{"formula": "wurtzite AlN", "sg": "P63mc", "case": "+0.5% uniaxial strain along [1-100]", "xc": "MEAM (force field)", "volume [Å³/atom]": 10.5, "experiment": "unstrained AlN (P63mc): volume = 10.43 Å³/atom (diffraction)"}
{"formula": "Ag2BaSnS4", "sg": "C2/m", "xc": "DFT-LDA", "volume [Å³/atom]": 21.1, "experiment": "Ag2BaSnS4 (I222): volume = 24.78 Å³/atom (diffraction)"}
{"formula": "TiWAl2", "sg": "Pmmm", "xc": "DFT (PBEsol)", "volume [Å³/atom]": 15.3}
{"formula": "ordered Ga₀.₂₅Al₀.₇₅N", "sg": "Cm", "case": "biaxial ε∥ = -1%, (001) plane", "xc": "PET-MAD-S 1.6 (machine-learned potential)", "volume [Å³/atom]": 10.5}
{"formula": "Ga₂GeSiO₇", "sg": "Cm", "xc": "MACE-MPA-0 (machine-learned potential)", "volume [Å³/atom]": 11.4}
{"formula": "RhPtCu₆", "sg": "P6̄m2", "xc": "PET-OMat-S (machine-learned potential)", "volume [Å³/atom]": 12.7}
{"formula": "ZnNaAgSnSe₄", "sg": "C2", "case": "pressurized to 2 GPa", "xc": "PET-OMat-S (machine-learned potential)", "volume [Å³/atom]": 24.7}
{"formula": "ordered W₀.₂₅Mo₀.₇₅S₂", "sg": "Pmm2", "case": "pressurized to 1.5 GPa", "xc": "PET-OMAD-S+D3(BJ) (machine-learned potential)", "volume [Å³/atom]": 16.0}
{"formula": "ordered Hf₀.₅Ti₀.₅O₂", "sg": "Pmmn", "xc": "r2SCAN+rVV10", "volume [Å³/atom]": 10.4}
{"formula": "ordered Sn₀.₂₅Ge₀.₁₂₅Si₀.₆₂₅", "sg": "P3m1", "xc": "DFT (PBEsol)", "volume [Å³/atom]": 23.3}
{"formula": "Cd2SeTe", "sg": "R3m", "xc": "DFT (PBE)", "volume [Å³/atom]": 32.7}
{"formula": "Hf₂ZrMoN₄", "sg": "P4mm", "xc": "PET-OMat-S (machine-learned potential)", "volume [Å³/atom]": 11.5}